DFT results

Crystal; Symmetry; System; experiment; Method; Mean atomic volume [A^3/atom]
SnFe₂SrO₆; P4/mmm; pressure: 8 GPa; -; SevenNet-0 (machine-learned potential); 11.2
YCu; Pm-3m; -; -; PBE; 20.8
Al₈Cu₄Y; I4/mmm; -1.5% strain applied along the [110] axis; -; PET-OMAD-S (machine-learned potential); 14.8
NbZrC2; R-3m; -; -; PBE; 12.1
Ru₃W; Pm3̄m; -; -; PET-OMat-S (machine-learned potential); 14.4
wurtzite beryllium selenide; -; -; -; r2SCAN; 17.3
MoTeO4; Cmmm; -; -; PET-OMat-S (machine-learned potential); 13.3
SnZrSe₄; P4̄m2; pressure: 1 GPa; -; PBE; 25.4
Ni₂PCl; P4̄m2; -; -; PBE; 15.9
smithsonite (zinc carbonate); R3̄c; -; volume = 9.39 Å³/atom (diffraction); PBE; 9.8
inverse Heusler NiFe₂Si; -; pressure: 10 GPa; -; PBEsol; 10.3
Sc₄PbSrO₈; Amm2; -; -; MACE-MPA-0 (machine-learned potential); 13.1
zinc-blende gallium nitride; F4̄3m; -; GaN (P63mc): volume = 11.52 Å³/atom (diffraction); PBE; 11.8
ordered GeS₀.₅Se₀.₅; R3̄m; pressure: 2 GPa; -; SevenNet-l3i5 (machine-learned potential); 20.8
ZnSc₂O₄; R3m; -; -; SevenNet-l3i5 (machine-learned potential); 12.6
ordered Zr₀.₅Ti₀.₅Ge; P2/m; -; -; LAK; 18.2